- W2SSeTe2 (P3m1), As substituting for S, 1 in 4: SOGGA theoretical largest energy gap near the Fermi level 0.254 eV, theoretical energy separation between the highest filled and lowest empty states 0.000 eV
- Al$_{5}$In$_{2}$As$_{4}$Sb$_{3}$ (No. 8): r2SCAN50 theoretical largest energy gap near the Fermi level 2.460 eV, theoretical energy separation between the highest filled and lowest empty states 2.460 eV
- ZnBeSe$_{2}$ (No. 8), neutral $\mathrm{Se_{i}}$, periodic cell with 32 atoms: HSE12 theoretical largest energy gap near the Fermi level 3.349 eV, theoretical energy separation between the highest filled and lowest empty states 3.349 eV
- Ge4SSe3 (P21): HSE06 hybrid DFT theoretical largest energy gap near the Fermi level 1.493 eV, theoretical energy separation between the highest filled and lowest empty states 1.493 eV [measured: GeS0.25Se0.75 (alloy, Pnma): band gap 1.27 eV (nanostructure, diffuse reflectance)]
- AlIn$_{2}$PAs$_{2}$ (No. 156): r2SCAN+rVV10 theoretical largest energy gap near the Fermi level 0.917 eV, theoretical energy separation between the highest filled and lowest empty states 0.917 eV
- ZnCdMg$_{4}$O$_{6}$ (No. 12), neutral $\mathrm{Va_{Mg}}$ (site 1 of 2), periodic cell with 24 atoms: HSE06 hybrid DFT theoretical largest energy gap near the Fermi level 2.576 eV, theoretical energy separation between the highest filled and lowest empty states 0.496 eV, total magnetization of the cell 2 Bohr magnetons, maximum spin magnetic moment on a single atom 0.462 Bohr magnetons
- HgZn2Te3 (Cm), neutral Hg vacancy (site 1 of 2), 36-atom cell: revPBE0 (remark: doubtful: the k-mesh, or the interpolation on it, may be too coarse) theoretical largest energy gap near the Fermi level 1.213 eV, total magnetization of the cell 1.999 Bohr magnetons, maximum spin magnetic moment on a single atom 0.242 Bohr magnetons
- K$_{2}$B$_{2}$Se$_{7}$ (No. 2): HSE06 hybrid DFT theoretical largest energy gap near the Fermi level 2.754 eV, theoretical energy separation between the highest filled and lowest empty states 2.754 eV